Calculations on La8Ni3CoO16 (C2/m) with r²SCAN+U yield a volume of 13.7 Å³ per atom.

With r2SCAN, we obtain for Sr2NiSbO6 (I4/m) a volume of 12.1 Å³ per atom.

Calculations on SiS₂ (I4̄2d) with r2SCAN yield a volume of 44.5 Å³ per atom. Measurements on SiS2 (Ibam) find a volume of 24.96 Å³/atom (diffraction).

Calculations on Pt₃Au₃Zn₂Al₄ (P3̄m1) with revTPSS yield a volume of 14.9 Å³ per atom.

Calculations on Ge3TeSe2 (Pnma) with r2SCAN yield a volume of 26.6 Å³ per atom.

With r2SCAN, we obtain for LaMg₂Ru (Cmcm) a volume of 23.2 Å³ per atom.

With r2SCAN, we obtain for Fe2PdAu (P4mm) a volume of 14.3 Å³ per atom.

With r2SCAN, we obtain for BePtBr₆ (Cm) a volume of 31.1 Å³ per atom.

With r²SCANh, we obtain for LiCuAl₂S₄ (Pc) a volume of 19.1 Å³ per atom.

With r2SCAN, we obtain for PbO (P4̄3m) a volume of 21.8 Å³ per atom. As measured, PbO (P4/nmm) has a volume of 19.64 Å³/atom (diffraction).

With r2SCAN, we obtain for Hf₆TiN₈ (Fm3̄m) a volume of 11.8 Å³ per atom.

With r²SCAN+U+rVV10, we obtain for β-V2O5 (P21/m) a volume of 11.1 Å³ per atom. Experiment gives V2O5 (Pmmn) a volume of 12.80 Å³/atom (292 K, diffraction).

Calculations on CaCu₂ZrO₄ (P2/c) with r2SCAN yield a volume of 14.4 Å³ per atom.

Calculations on HfNbC₂ (R3̄m) with r2SCAN yield a volume of 11.8 Å³ per atom.

Calculations on Fe4CoAl (P4/mmm) with r2SCAN yield a volume of 11.9 Å³ per atom.

With r²SCAN+rVV10, we obtain for Ac₃SbTe₃ (P2₁3) a volume of 35.4 Å³ per atom.